AgCd2AlTe4 (I-42m) by PBEsol, with HSE06's band energies → n-type weighted mobility μn(md*/m0)^(3/2) 45 cm² V⁻¹ s⁻¹, electron mobility along the c axis 1000 cm² V⁻¹ s⁻¹
Mg4AgZn (I422), (332) surface by r²SCAN → E_vac − EF 3.80 eV
K3DyV2O8 (P-3m1) by r²SCAN → frequency of the most intense infrared-active mode 758 cm⁻¹, IIR of the most intense line 6347 km/mol per formula unit, ΣI_IR/V (all modes) 48.44 km/mol per Å³, fraction of the total IR intensity in the strongest line 57 %, ω_max(Γ) without LO-TO splitting 966 cm⁻¹
In2Te3 (Cc), wavelength: 405, thickness: 500, diameter: 20, bias: 1.2, gap: HSE06, bands: semilocal by a photodiode's simulation (drift-diffusion, with HSE06's gap and AMSET on r2SCAN's bands) → photodetector bandwidth 34.02 GHz, QE at 405 nm 100 %, product of 3 dB bandwidth and QE 34.023 GHz, J_sat 4975.7 A/cm²
Ag4Sn3Se8(01-12) surface (R-3m) by r2SCAN+rVV10 → γ_surf 0.42 J m⁻²
wurtzite BeO (P63mc) by r²SCAN → V/N 6.8 Å3/atom; vs measured: volume 6.90 Å³/atom (diffraction)
larnite (Ca2SiO4) by r²SCAN → a-axis lattice thermal conductivity at room temperature (r2SCAN, phonon BTE) 2.62 W/(m K), lattice thermal cond. κ_latt ∥ b (T = 300 K, r2SCAN, Boltzmann eq.) 3.37 W/(m K), c-axis lattice thermal conductivity at room temperature from the Boltzmann transport equation with r2SCAN 2.64 W/(m K), phonon mean free path at 50% cumulative lattice thermal conductivity at room temperature (BTE, r2SCAN) 12.4 nm, isotopically pure average lattice thermal conductivity at room temperature (r2SCAN, BTE) 2.90 W/(m K), r2SCAN BTE 4ph share of heat-carrying phonon scattering at room temperature 12.2 %
chalcopyrite AgAlTe2 by HSE → high-frequency relative permittivity 7.12, wavenumber of the lowest optical phonon at the Γ point 34 cm⁻¹, highest zone-centre vibrational frequency including the LO shift 334 cm⁻¹
Pt3Bi2S2 (I213) by r²SCAN → V/N 21.9 Å3/atom; vs measured: volume 21.25 Å³/atom (diffraction)
Ho3Rh3Ga8(010) surface (Immm) by r²SCAN → γ_surf 1.44 J m⁻²
Mg2HgS3 (Fdd2), temperature: 300 by HSE → lattice thermal conductivity along the most conductive direction at room temperature from the Boltzmann transport equation with HSE06 2.49 W/(m K), mean phonon thermal conductivity κph at room temperature for isotopically pure material (Boltzmann transport, HSE06) 2.29 W/(m K), 4ph share of the total scattering rate of heat-carrying phonons at room temperature (HSE06 phonon BTE) 19.0 %, thermal-conductivity-weighted median phonon mean free path at room temperature from HSE06 BTE calculations 62.5 nm, κ_lat (a axis, 300 K, HSE06 BTE) 1.99 W/(m K), HSE06 phonon thermal conductivity in the b direction at room temperature from Boltzmann transport theory 2.30 W/(m K)
Sr3ZnIn (P2_1/m) by r²SCAN → modulus of rigidity 9 GPa, Young's modulus of elasticity 23 GPa